DFT results

PoHgSe2 (space group C2/m)
functional: HSE06+D3
lattice parameter along the a axis: 8.027 Å
b: 4.065 Å
unit cell dimension c: 7.494 Å
volumetric mass density: 8.104 g/cm3
mean nearest-neighbour (NN) spacing: 2.601 Å
lattice parameter β (conventional cell): 108.0 deg

PdAu3 (space group P63/mmc), Co replacing Pd, 1 out of 6
functional: HSE06
remark: doubtful
energy of substitution: 0.09 eV

Cu5In (space group P-62m), (10-10) surface plane, thickness t = 15.9 Å
functional: r2SCAN
work function Φ: 4.42 eV

manganese selenide (space group I-4m2)
functional: PBEsol+DMFT
max. long-lived d moment (PM state): 4.746 μ_B
largest instantaneous d-shell moment m_inst: 4.772 μ_B

ordered NbTe0.5Se0.5S (space group Pm)
functional: rVV10
mean bond length at the Se site for 3-fold coordination: 2.614 Å
mean bond length at the Te site for 3-fold coordination: 2.845 Å

PbB2Se4 (space group I422), (1 0 0) surface plane, thickness t = 11.1 Å
functional: HISS+SOC
electron affinity χ: 4.58 eV

2H-tungsten ditelluride, Hf replacing W, 1 out of 8
functional: HSE06
theoretical width of the largest electronic gap close to EF: 0.210 eV
theoretical energy gap between occupied and unoccupied states: 0.038 eV
measured: WTe2 (6-layer polytype, Pmn21): band gap = 0.03 eV (film, doped, 2 layers, 10 K, ARPES)

Ta4AlSi (space group I422), Mo replacing Ta, 1 out of 16
functional: BEEF-vdW
DOS near EF (about ±0.4 eV): 0.636 states/eV per atom